DFT results

tetragonal Au₂Cu₂SnBi(100) surface in I4mm, 6.3 Å film / DFT (r2SCAN) / specific surface energy 0.78 J m⁻²
hexagonal NbAu₂ in P6/mmm / SG4 / density of states N(E) averaged over approximately EF ± 0.4 eV 0.354 states/eV per atom
tetragonal Nb₂MnPd in P4/mmm, Co at the Pd position, 1 in 8 / DFT (PBEsol) / substitutional energy 0.95 eV
monoclinic ScInGe₂O₇ in C2 / DFT (r2SCAN) / unit-cell parameter a 6.657 Å / b-axis lattice constant 8.754 Å / unit-cell parameter c 4.924 Å
monoclinic BaSrBi₄S₁₂ in C2/m / hybrid DFT (HSE06) / computed band gap Eg 0.85 eV
orthorhombic CrCl₂I in Cmcm / optPBE-vdW (remark: not the ground state) / atomic volume 29.2 A^3/atom
trigonal Ta₄Nb₂C₃ in P31m, neutral Nb self-interstitial, 27-atom cell, from the pure elements / hybrid DFT (HSE06) (remark: doubtful: it includes the strain energy of another functional's geometry) / formation energy E_f 8.07 eV
tetragonal ThAsS in P4/nmm, neutral S-site vacancy, 24-atom cell / hybrid DFT (HSE06) / density of states N(E) averaged over approximately EF ± 0.4 eV 0.320 states/eV per atom
tetragonal Ta₃Si₂ in P4/mbm / DFT (r2SCAN) / unit-cell parameter a 6.680 Å / unit-cell parameter c 3.501 Å
Ca2CoO3 in Immm / rigid-ion Morse (force field) (remark: doubtful: it relaxed to a cell whose proportions differ from the given one's by over 8%) / atomic volume 12.8 A^3/atom; vs observed: Ca2CoO3 (Cm): volume 19.71 Å³/atom (diffraction)
wurtzite GaN, Co at the Ga position, 1 in 18 / SevenNet-l3i5 (machine-learned potential) / substitutional energy 3.26 eV
tetragonal SrTaNO₂ in P4mm, P at the N position, 1 in 6 / HISS / computed widest band gap in the vicinity of the Fermi level 3.041 eV / computed ε(lowest unoccupied) − ε(highest occupied) 3.041 eV; vs observed: undoped SrTaNO2 (I4/mcm): optical gap 2.1 eV (powder, diffuse reflectance onset)
n = 2 Ruddlesden–Popper Sr₃Ti₂O₇, Au at the Ti position, 1 in 8 / hybrid DFT (HSE06) (remark: doubtful: it includes the strain energy of another functional's geometry) / substitutional energy 12.19 eV
MnFe₂Ge, (110) thin film, about 8 Å thick / DFT (PBEsol) / computed band gap Eg 0.00 eV
cubic Cs₂TaBr₆(110) surface in Fm3̄m, 7.5 Å film / DFT (r2SCAN) / density of states N(E) averaged over approximately EF ± 0.2 eV 1.342 states/eV per atom
orthorhombic WMoC in Pca2₁ / DFT (r2SCAN) / unit-cell parameter a 6.073 Å / b-axis lattice constant 4.725 Å / unit-cell parameter c 5.214 Å / volumetric mass density 12.95 g/cm^3 / mean distance to the closest neighbouring atom 2.103 Å / shortest nearest-neighbor distance 2.103 Å